Computed values

Within r2SCAN with spin-orbit coupling, CsCdSbTe2S (Cmc2_1, No. 36) is found to have a r2SCAN spin splitting at the valence band maximum of 34 meV, a r2SCAN spin splitting at the conduction band minimum of 7 meV, an α_R (CBM, r2SCAN) of 0.16 eV Å, a fraction of the CBM spin texture along a single axis (r2SCAN) of 97 % and a r2SCAN overall share of conduction-band-edge spins along a single axis of 96 %. LaPtSn (F-43m, No. 216) was studied in r²SCAN, where its V/N equals 27.0 Å^3/atom. In the lab, LaPtSn (Pnma) shows a volume of 23.63 Å³/atom (diffraction). Within HSEsol, KBiS2 (R-3m) is found to have a calculated direct band gap of 2.40 eV, a mass density of 4.93 g cm⁻³ and an energy relative to competing phases of -68 meV atom⁻¹. In experiments on KBiS2 (alloy, Fm-3m), the band gap is 1.23 eV (diffuse reflectance). Within r²SCAN, GdYF6 (P-1) (remark: the magnetic order is undecided) is found to have a magnetic moment per atom of 0.88 μB per atom. DyCu2Ge2 (I4/mmm) was studied in GGA-PBE, where its V/N equals 17.0 Å^3/atom. Within r2SCAN+U, MnTiO2F2 (Pmmm, No. 47) is found to have a B_0 of 141 GPa. Within GGA-PBE, PrBeB (P6_3/mmc, No. 194) is found to have a B_0 of 92 GPa. Within r²SCAN, RbGe2 (P6_3/mmc, No. 194) is found to have a V/N of 29.4 Å^3/atom. Within r2SCAN+rVV10, Na5LaSe4 (I222) is found to have a mass density of 3.22 g cm⁻³ and an energy of cohesion of 3.45 eV/atom. Mg4Co2TiO8 (I4/mmm, No. 139) was studied in r2SCAN+U, where its mass density equals 4.29 g cm⁻³ and its energy relative to competing phases equals 36 meV atom⁻¹. BaMg2Si2O7 (C2/c) was studied in HSE, where its magnetic moment per atom equals 0.00 μB per atom. Within r2SCAN+rVV10, Tl5Se2I (I4/mcm, No. 140) is found to have an E_form of -0.51 eV/atom. In the lab, it shows a formation enthalpy of -345.3 kJ/mol (298 K, EMF). RbPtF3 (Pm-3m, No. 221) was studied in r2SCAN linear response, where its magnon bandwidth from linear-response theory equals 402 meV, its linear-response Curie–Weiss temperature Θ_CW equals -1075 K and its magnon velocity v_m calculated by the linear-response method equals 157.7 km/s. CaKrCl2 (R-3m, No. 166) was studied in r2SCAN+rVV10, where its mass density equals 2.53 g cm⁻³ and its energy of cohesion equals 3.32 eV/atom. K3NaCr2O8 (P-3m1, No. 164) was studied in r²SCAN, where its mass density equals 2.82 g cm⁻³, its energy relative to competing phases equals -9 meV atom⁻¹ and its energy of cohesion equals 4.52 eV/atom. When K3NaCr2O8 (P-3m1) is measured, the density is 2.767 g/cm³ (hexagonal). Within HSE, HgZn2Cl6 (C2/m, No. 12) is found to have a calculated direct band gap of 4.35 eV.